spinel Ga2ZnO4 (space group No. 227) by PET-OMat-S (machine-learned potential) -> average volume per atom 10.8 Å3/atom
HgBr3 (space group No. 5) by HSE12 (remark: doubtful: it relaxed to a cell whose proportions differ from the given one's by over 8%) -> calculated bandgap energy 3.57 eV
TiAsSe (space group No. 12) by DFT-LDA -> calculated bandgap energy 0.00 eV
GaB2NAs2 (space group P3m1), at 1.5 GPa by PET-OMat-S (machine-learned potential) -> average volume per atom 13.3 Å3/atom
ZnCdMg2S4 (space group No. 160) by sX-LDA -> calculated bandgap energy 1.73 eV
Ca2BaS3 (space group No. 71) by PET-OMat-S (machine-learned potential) -> G_VRH 30.54 GPa, polycrystalline Young's modulus (Hill) 75.94 GPa, Poisson's ratio ν_H in the Hill approximation 0.243, longitudinal sound velocity v_l (polycrystalline) 5.285 km s⁻¹, isotropic aggregate V_S 3.078 km s⁻¹, elastic-constant Debye temperature T_D 339.1 K
Cu2InGaS4 (space group I-4), -0.75% uniaxial strain along [110] by HSE06 hybrid DFT (remark: without LO-TO splitting) -> highest phonon wavenumber at q = 0 (without LO–TO splitting) 345 cm-1
NbCu (space group P63/mmc) by DFT-LDA -> near-Fermi-level density of states (DOS, window half-width ≈ 0.2 eV) 0.609 states/eV per atom, avg. Fermi velocity v_F 2.875 10⁵ m/s
KCN (space group No. 59), [001]–[100] shear strain: +6.75% by r2SCAN meta-GGA -> static k value 4.5; vs measured: unstrained KCN (Fm-3m): static permittivity = 6.15 (298 K, at 2 MHz)
Sn4PtIr (space group No. 123), biaxially strained by -1.6% in the (001) plane by DFT (PBEsol) (remark: without LO-TO splitting) -> highest phonon wavenumber at q = 0 (without LO–TO splitting) 185 cm-1
ZnTiGe (space group No. 187) by DFT (PBEsol) -> near-Fermi-level density of states (DOS, window half-width ≈ 0.2 eV) 0.724 states/eV per atom, avg. Fermi velocity v_F 3.011 10⁵ m/s, orientationally averaged unscreened plasma frequency 3.876 eV, ab-plane unscreened plasma frequency 3.478 eV, free-carrier plasma energy in the c direction 4.570 eV, mean ρ_0 × λ over crystal directions 12.20 10⁻¹⁶ Ω m²
TiSrO3 (space group No. 11) by r2SCAN meta-GGA -> E_f -3.38 eV/atom; vs measured: TiSrO3 (perovskite, Pm-3m): formation enthalpy = -1653 kJ/mol (galvanic cell measurements)
TaNbSi (space group Fmmm) by DFT-LDA -> near-Fermi-level density of states (DOS, window half-width ≈ 0.2 eV) 0.629 states/eV per atom
BiLaO4 (space group No. 88), constrained to the LaSbO4 lattice by DD-r²SCANH -> calculated lowest direct band-gap energy E_dir 3.483 eV
Al2In3P2As3 (space group No. 44) by optB88-vdW -> electron effective mass 0.04 mₑ
ZnMgO2 (space group No. 115) by HSE06+BSE -> BSE refractive index at 589 nm 2.000